Simulation summary

r2SCAN meta-GGA predicts that the (10-10) surface plane of Sc2Rh3Ga (P-3m1) (film thickness 3.8 Å) has a calculated VBM–CBM gap of 0.0 eV.

DFT (PBEsol) predicts that Sc4RhNi2 (R-3m) has a calculated VBM–CBM gap of 0.0 eV.

MS-PBEl predicts that the (100) surface plane of WPt3 (Pmmn) (film thickness 6.8 Å) has a calculated VBM–CBM gap of 0.0 eV.

r2SCAN meta-GGA gives the (11-20) surface of SrIrZnSn (R3m) (6.6 Å film) a calculated VBM–CBM gap of 0.0 eV.

HSE06 hybrid DFT predicts that the (10-10) surface plane of O3-LiMoO2 (film thickness 8.0 Å) (remark: doubtful: the run may have ended in a false, metastable or unconverged electronic or spin state) has a calculated VBM–CBM gap of 0.0 eV.

DFT (PBEsol) gives Pu2ZnPd3 (R-3m) a calculated VBM–CBM gap of 0.0 eV.

vdW-DF-cx predicts that a (10-10)-oriented slab of AuGa (ca. 10 Å thick, outermost gallium exchanged for lead) has a calculated VBM–CBM gap of 0.0 eV.

As measured, PtS2 (1T layered, P-3m1) has a band gap of 1.03 eV (few layers, film, 3.8 nm, 77 K, STS). HSE06 hybrid DFT gives an isolated sheet of platinum(IV) sulfide (Pbca) (2 layers thick) a calculated VBM–CBM gap of 2.6 eV.